First-principles data

At the PBEsol level, Be3 Fe1 (space group P4/mmm, #123) (-1.6% [110] uniaxial strain) (remark: not the ground state) shows a volume of 8 Å³/atom. According to PBEsol, Mg1 Ta2 Ti1 (space group P4/mmm, #123) has a volume of 18 Å³/atom. At the r2SCAN+rVV10 level, Al3 B1 Sb4 (space group R3m, #160) shows a volume of 26 Å³/atom. At the PET-OMat-S (machine-learned potential) level, Au2 Bi1 In2 Sb1 (space group P4̄m2, #115) shows a volume of 27 Å³/atom. At the PET-MAD-S 1.6 (machine-learned potential) level, Mo1 Nb1 P3 Ta1 (space group R3, #146) shows a volume of 15 Å³/atom. At the r2SCAN+rVV10 level, Cu4 Pd1 Sb1 (space group F4̄3m, #216) shows a volume of 14 Å³/atom. According to HSE06, Be2 Ge1 P4 Sn1 (space group I4̄, #82) has a volume of 19 Å³/atom. At the r2SCAN+SOC level, C3 Ge1 Si4 (space group Pmm2, #25) ((001) plane strained biaxially by -1%) shows a volume of 12 Å³/atom. According to r2SCAN, Lu1 Pb1 (space group Cmcm, #63) has a volume of 27 Å³/atom. According to MACE-MPA-0 (machine-learned potential), As1 Li2 S4 Tl1 (space group I4̄2m, #121) has a volume of 23 Å³/atom. At the BEEF-vdW level, As2 Ga4 N1 Sb1 (space group I4̄, #82) shows a volume of 22 Å³/atom. At the PET-MAD-S 1.6 (machine-learned potential) level, As1 Ga2 In2 Sb3 (space group P3m1, #156) shows a volume of 30 Å³/atom. At the r2SCAN+SOC level, CdPbS2 (space group R3m) shows a volume of 30 Å³/atom. According to PBEsol, InAl3P2Sb2 (space group R3m) (+0.5% biaxial strain in the (0001) plane) has a volume of 26 Å³/atom. At the TPSS level, Ba1 O1 (space group P6₃/mmc, #194) shows a volume of 25 Å³/atom. At the PBEsol level, As1 S1 Sn2 (space group R3̄m, #166) (-3.6% [112̄0] uniaxial strain) shows a volume of 23 Å³/atom. At the PBEsol level, Al3 In2 N5 (space group R3̄m, #166) (pressure: 5 GPa) shows a volume of 10 Å³/atom. According to HSE06, O2 Sc1 (space group P1̄, #2) has a volume of 11 Å³/atom. At the r2SCAN level, AgZnVO4 (space group I-4) shows a volume of 15 Å³/atom. At the r2SCAN level, Ra1 S1 Sr1 Te1 (space group R3m, #160) (+3% [0001] uniaxial strain) shows a volume of 37 Å³/atom. At the PBEsol level, Ga2 Li2 Se3 Te1 (space group C2, #5) shows a volume of 24 Å³/atom. According to PBEsol, Cd1 Mg1 S4 Zn2 (space group I4̄2m, #121) (-1.5% [110] uniaxial strain) has a volume of 21 Å³/atom. According to PET-OMat-S (machine-learned potential), O1 Ti2 Zr1 (space group Cmmm, #65) has a volume of 15 Å³/atom. At the PET-OMat-S (machine-learned potential) level, Ge2 Mn1 Pd1 Sr1 (space group F222, #22) shows a volume of 19 Å³/atom. At the LDA level, Bi1 Cs2 P1 Sr2 (space group P4mm, #99) shows a volume of 41 Å³/atom. At the MACE-MPA-0 (machine-learned potential) level, TiNi2Al (space group I4/mmm) shows a volume of 13 Å³/atom. According to SOGGA11, In2 P4 Sn1 Zn1 (space group I4̄2m, #121) has a volume of 25 Å³/atom. At the r2SCAN level, Ba1 Hg1 Sb2 Sr1 (space group Cmc2₁, #36) shows a volume of 36 Å³/atom. At the r2SCAN level, cubic perovskite CsHgF₃ (space group Pm3̄m, #221) shows a volume of 19 Å³/atom. When CsHgF3 (Pm-3m) is measured, the volume is 19.09 Å³/atom (diffraction). According to PBEsol, Cu1 La2 Li1 Si2 (space group P6̄m2, #187) has a volume of 21 Å³/atom. At the Stillinger-Weber (force field) level, Cd3ZnS3Se (space group P3m1) shows a volume of 24 Å³/atom. At the HSE12s level, Cu10 In1 Sn1 (space group C2/m, #12) ((010) plane strained biaxially by -1.6%) shows a volume of 14 Å³/atom.